BaPbGa2O5 (No. 3), non-spin-polarized by r²SCAN+U => ΔEf -2.17 eV/atom
Hf3In2Ga (No. 65) by DFT-r2SCAN => ΔEf -0.29 eV/atom
Ti3S (No. 63) by DFT-r2SCAN => ΔEf -0.92 eV/atom
AlSi3 (No. 194) by DFT-r2SCAN => ΔEf 0.20 eV/atom
MoOBr2 (C2/c) by r²SCAN+U+rVV10 => ΔEf -1.14 eV/atom
Ag5TiS4 (P-1) by r²SCAN+rVV10 => ΔEf -0.48 eV/atom
La2WO5 (No. 84) by DFT-r2SCAN => ΔEf -3.10 eV/atom
CdZn4O5 (No. 36) by DFT-r2SCAN => ΔEf -1.54 eV/atom
Mo3PN4 (No. 193) by r²SCAN+rVV10 => ΔEf -0.34 eV/atom
MgB2C (Amm2) by DFT-r2SCAN => ΔEf -0.07 eV/atom
RbNdTa2O6 (No. 123), non-spin-polarized by DFT-r2SCAN => ΔEf -2.86 eV/atom
LaCr3 (No. 166) by DFT-r2SCAN => ΔEf 0.07 eV/atom
PtSbS (No. 198) by rev-vdW-DF2 => ΔEf -0.42 eV/atom
orthorhombic LaFeO3 by DFT-r2SCAN => ΔEf -2.79 eV/atom [measured: formation enthalpy = -1351 kJ/mol, or -2.801 eV/atom (compiled experimental thermochemistry)]
HfGeF8 (No. 65) by r²SCAN+rVV10 => ΔEf -3.28 eV/atom
SrSc2IrO6 (No. 14) by DFT-r2SCAN => ΔEf -2.80 eV/atom
Mo3CrRh11Pt (No. 38) by DFT-r2SCAN => ΔEf -0.23 eV/atom
Ca2Pd2O5 (No. 6) by DFT-r2SCAN => ΔEf -1.77 eV/atom
ZrVZn (Imma) by DFT-r2SCAN => ΔEf -0.16 eV/atom
Ca4V3O7 (No. 166) by r²SCAN+U => ΔEf -2.79 eV/atom
GeSiO4 (No. 13) by DFT-r2SCAN => ΔEf -2.30 eV/atom
BiNbO3 (No. 14) by r²SCAN+rVV10 => ΔEf -2.26 eV/atom
Sr2ZnO2(SeO4) (I4/mcm) by DFT-r2SCAN => ΔEf -1.98 eV/atom
Mg2TiO3 (P31m), no spin by r²SCAN+U => ΔEf -2.80 eV/atom
TlIn3S5 (No. 12) by DFT-r2SCAN => ΔEf -0.74 eV/atom
GaTi3N4 (No. 166) by DFT-r2SCAN => ΔEf -1.40 eV/atom
AlGe2N3 (No. 29) by DFT-r2SCAN => ΔEf -0.56 eV/atom
Mn2WGa (No. 225) by r²SCAN+rVV10 => ΔEf 0.00 eV/atom
BaHf15O31 (No. 1) by DFT-r2SCAN => ΔEf -3.69 eV/atom
W4Si3 (I4/mmm) by DFT-r2SCAN => ΔEf -0.05 eV/atom
InVI3 (No. 62) by r²SCAN+U+rVV10 => ΔEf -0.59 eV/atom
Fe11O16 (No. 115) by r²SCAN+U => ΔEf -1.61 eV/atom